Simulation summary

rhombohedral silver niobium vanadium sulfide AgNb3VS8 in R3m by HSE06 hybrid DFT -> calculated band-gap energy 0.00 eV
monoclinic CaP3 (calcium triphosphide) in C2/m by HSE06 hybrid DFT -> calculated band-gap energy 0.95 eV
monoclinic sodium dysprosium yttrium sulfide Na3DyY2S6 in C2/m by HSE06 hybrid DFT (remark: 4f levels left out) -> calculated band-gap energy 3.24 eV
tetragonal titanium chromium silicide Ti4Cr4Si7 in I4/mmm by r2SCAN meta-GGA -> calculated band-gap energy 0.00 eV
monoclinic Ti3Nd3O8Se2 in P21/m by HSE06 hybrid DFT (remark: 4f levels left out) -> calculated band-gap energy 1.69 eV
cubic ZrAuIn intermetallic in F-43m by r2SCAN meta-GGA -> calculated band-gap energy 0.60 eV
triclinic SrPF7 in P-1 by GW (G0W0 from r²SCAN) -> calculated band-gap energy 11.96 eV
HgMnCl4 in R-3m by HSE06 hybrid DFT -> calculated band-gap energy 3.43 eV
pyrochlore ytterbium pyrogermanate by HSE06 hybrid DFT -> calculated band-gap energy 4.58 eV
4H-tin disulfide in P63mc by HSE06 hybrid DFT -> calculated band-gap energy 2.15 eV [experimental value: band gap 2.22 eV (4-layer polytype, optical absorption)]
monoclinic EuI3O9 in P21/c by HSE06 hybrid DFT -> calculated band-gap energy 2.68 eV
Ca2CrNbO6 in P21/c by HSE06 hybrid DFT -> calculated band-gap energy 3.68 eV
NaNiTc2O8 in C2/m by HSE06 hybrid DFT -> calculated band-gap energy 0.00 eV
tetragonal magnesium indium germanide MgIn2Ge in P4/mmm by r2SCAN meta-GGA -> calculated band-gap energy 0.00 eV
rhombohedral Sc6TeO12 in R-3 by GW (G0W0 from r²SCAN) -> calculated band-gap energy 5.99 eV
Fe3Ni2Pd2 in Cmmm by r2SCAN meta-GGA -> calculated band-gap energy 0.00 eV
orthorhombic europium nickel silicide Eu2Ni2Si in Immm by HSE06 hybrid DFT -> calculated band-gap energy 0.00 eV
tetragonal francium vanadium chloride Fr2VCl6 in I4/mmm by HSE06 hybrid DFT -> calculated band-gap energy 2.42 eV
CaGeTe2 in Pm by r²SCAN+rVV10 -> calculated band-gap energy 1.09 eV
BaLa4Se6 in Cmcm by HSE06 hybrid DFT -> calculated band-gap energy 0.00 eV
triclinic Ag3C2O6 in P-1 by HSE06 hybrid DFT -> calculated band-gap energy 1.02 eV
rhombohedral sodium thallium silver fluoride NaTl2AgF6 in R3 by r2SCAN meta-GGA -> calculated band-gap energy 2.27 eV
orthorhombic La2NiIrZn4 intermetallic in Amm2 by r2SCAN meta-GGA -> calculated band-gap energy 0.00 eV
orthorhombic NpPd2Au3 intermetallic in Imm2 by r2SCAN meta-GGA -> calculated band-gap energy 0.00 eV